r2SCAN predicts that Pb5CdSe3Te3 (P3m1) has a cell volume per atom of 30.9 Å³/atom.
HSE06 predicts that ilmenite-type LiNbO3 (R-3) has a cell volume per atom of 11.1 Å³/atom. As measured, it has a volume of 11.26 Å³/atom (diffraction).
r2SCAN+D3(BJ) gives orthorhombic SO2 (Aea2) (remark: doubtful) a cell volume per atom of 16.9 Å³/atom. Measurements on it find a volume of 18.45 Å³/atom (143 K, diffraction).
Tersoff (force field) gives monoclinic Ge (C2/m) a cell volume per atom of 24.8 Å³/atom. Measurements on Ge (Fd-3m) find a volume of 22.64 Å³/atom (298 K, diffraction).
HSE06 gives monoclinic RuAsSe (P21) ((001) plane strained biaxially by +2%) a cell volume per atom of 17.8 Å³/atom.
r2SCAN+rVV10+SOC predicts that orthorhombic C2H6Br5SeTa (Cmc21) (under 4 GPa) has a cell volume per atom of 16.3 Å³/atom.
LDA predicts that CaNb2O6 (C2/m) has a cell volume per atom of 13.2 Å³/atom. As measured, CaNb2O6 (Pbcn) has a volume of 12.41 Å³/atom (diffraction).
HSE06 predicts that tetragonal Ca3SiO5 (I4/mcm) has a cell volume per atom of 12.3 Å³/atom. Measurements on Ca3SiO5 (Cm) find a volume of 13.36 Å³/atom (diffraction).
PBEsol predicts that rhombohedral Ba6Pd5O15 (R32) has a cell volume per atom of 14.9 Å³/atom.
r2SCAN+D3(BJ) predicts that trigonal NbWZr2S8 (P3m1) has a cell volume per atom of 20.5 Å³/atom.
WC predicts that monoclinic AgCu4NiSn2 (Pm) ((010) plane strained biaxially by +2%) has a cell volume per atom of 14.9 Å³/atom.
PBEsol predicts that Ti2ZnGa (P4/mmm) (+2.4% biaxial strain in the (001) plane) has a cell volume per atom of 15.2 Å³/atom.
PBEsol predicts that tetragonal MgCuSb2 (P4/nmm) has a cell volume per atom of 21.0 Å³/atom.
PBEsol gives cubic RhSn2 (Fm-3m) a cell volume per atom of 21.1 Å³/atom. Experimentally, RhSn2 (I4/mcm) has a volume of 19.25 Å³/atom (diffraction).
PBEsol predicts that tetragonal ordered Ga0.8Al0.2As (I-4) ((001) plane strained biaxially by +0.5%) has a cell volume per atom of 23.1 Å³/atom.
GAM predicts that tetragonal Cu2HgSnS4 (I-42m) (-4.5% strain applied along the [100] axis) has a cell volume per atom of 22.7 Å³/atom.
HSE06 predicts that cubic CaHF (P-43m) has a cell volume per atom of 13.6 Å³/atom.
r2SCAN gives MgLu2B6 (P6/mmm) (P6/mmm order with 67% unlike pairs) a cell volume per atom of 10.7 Å³/atom.
PBEsol gives monoclinic Au2InPd7Sn2 (Cm) (under 20 GPa) a cell volume per atom of 14.8 Å³/atom.
LDA predicts that cubic Y3SnN (Pm-3m) has a cell volume per atom of 20.8 Å³/atom.
LDA+U gives trigonal ordered Mg0.25Zn0.75S (P3m1) a cell volume per atom of 19.5 Å³/atom.
SevenNet-0 (machine-learned potential) predicts that Ga2Al2NP3 (P3m1) has a cell volume per atom of 18.2 Å³/atom.
GFN1-xTB (tight binding) gives cubic Pt7Sb (Fm-3m) a cell volume per atom of 15.8 Å³/atom.
r2SCAN+D3(BJ) predicts that C14H16N2Se6 (P-1) (at 4 GPa) has a cell volume per atom of 10.0 Å³/atom.
HSE06+D3(BJ) gives monoclinic NbWMoSe6 (Cm) a cell volume per atom of 19.1 Å³/atom.
r2SCAN gives trigonal Cd3Be5S4Se4 (P3m1) (under 16 GPa) a cell volume per atom of 16.6 Å³/atom.
PBEsol gives trigonal In5AlP5Sb (P3m1) a cell volume per atom of 25.9 Å³/atom.
r2SCAN+D3(BJ) gives triclinic C14H8AuP6O2 (P-1) (under 3 GPa) a cell volume per atom of 11.2 Å³/atom.
r2SCAN gives CrPd9Ag2 (P4/mmm) (spins alternating (100) planes) a cell volume per atom of 15.3 Å³/atom.
EAM (force field) gives tetragonal NiPtCu6 (P4/nmm) a cell volume per atom of 11.7 Å³/atom.
MACE-MPA-0 (machine-learned potential) gives Ca3Au2AgTl3 (P-62m) (-1.5% biaxial strain in the (0001) plane) a cell volume per atom of 25.3 Å³/atom.
MACE-MPA-0 (machine-learned potential) gives Cu3AsS4 (P-43m) (-0.8% biaxial strain in the (001) plane) a cell volume per atom of 18.6 Å³/atom. Experimentally, unstrained Cu3AsS4 (Pmn21) has a volume of 18.46 Å³/atom (diffraction).